Calculated properties

DFT-LDA gives ClCo2P (space group R3m) (at 4 GPa) a density of states N(E) averaged over approximately E_F ± 0.2 eV of 0.566 states/eV per atom, a mean carrier speed at the Fermi energy of 2.709 10⁵ m/s, a spin polarization ratio near the Fermi energy of -37.59 % and a max. atomic spin moment m_s of 1.164 μB. DFT (PBEsol) gives AlPtW6 (space group Pm-3) a density of states N(E) averaged over approximately E_F ± 0.2 eV of 0.420 states/eV per atom. r2SCAN meta-GGA gives Ba3Cs2Sr3 (space group R3m) a density of states N(E) averaged over approximately E_F ± 0.2 eV of 1.651 states/eV per atom. vdW-DF-C09 gives Heusler Au2InLu a density of states N(E) averaged over approximately E_F ± 0.2 eV of 0.417 states/eV per atom and a mean carrier speed at the Fermi energy of 8.997 10⁵ m/s. revPBE gives Cu2SeTe (space group P-6m2) (-1% biaxial strain in the (0001) plane) a density of states N(E) averaged over approximately E_F ± 0.2 eV of 0.620 states/eV per atom, a strain energy of 0.982 meV atom⁻¹ and an avg. in-plane stress (+ = tension) of -0.792 GPa. r2SCAN meta-GGA predicts that Mo2W (space group P-3m1) (+2.4% uniaxial strain along [0001]) has a density of states N(E) averaged over approximately E_F ± 0.2 eV of 0.497 states/eV per atom, a mean carrier speed at the Fermi energy of 8.073 10⁵ m/s, a strain energy of 9.067 meV atom⁻¹ and a uniaxial tensile stress (negative in compression) of 7.053 GPa. r2SCAN+rVV10 gives D03 Fe3Ga (space group Fm-3m) a density of states N(E) averaged over approximately E_F ± 0.2 eV of 0.920 states/eV per atom, a mean carrier speed at the Fermi energy of 2.980 10⁵ m/s, a spin polarization ratio near the Fermi energy of -62.44 % and a max. atomic spin moment m_s of 2.510 μB. Experiment gives Fe3Ga (Fm-3m) an ordered moment of 2.5 μB (for Fe). PW91 gives NbO6RuSr2 (space group P4/mmm) a density of states N(E) averaged over approximately E_F ± 0.2 eV of 0.237 states/eV per atom and a max. atomic spin moment m_s of 0.866 μB. DFT (PBE) gives C2GeSi (space group Pmm2) a density of states N(E) averaged over approximately E_F ± 0.2 eV of 0.263 states/eV per atom and a mean carrier speed at the Fermi energy of 7.526 10⁵ m/s. DFT (PBE) predicts that Na2MnSnTe4 (space group Cm) (+3.6% shear strain between [010] and [100]) has a density of states N(E) averaged over approximately E_F ± 0.2 eV of 0.440 states/eV per atom, a spin polarization ratio near the Fermi energy of 33.40 %, a max. atomic spin moment m_s of 3.617 μB, a strain energy of 1.050 meV atom⁻¹ and a shear stress of 0.308 GPa. DFT (PBE) predicts that CGeSn4 (space group Imm2) has a density of states N(E) averaged over approximately E_F ± 0.2 eV of 0.276 states/eV per atom. DFT (PBEsol) gives an ultrathin sheet of Ge2SSe3 a density of states N(E) averaged over approximately E_F ± 0.2 eV of 0.188 states/eV per atom.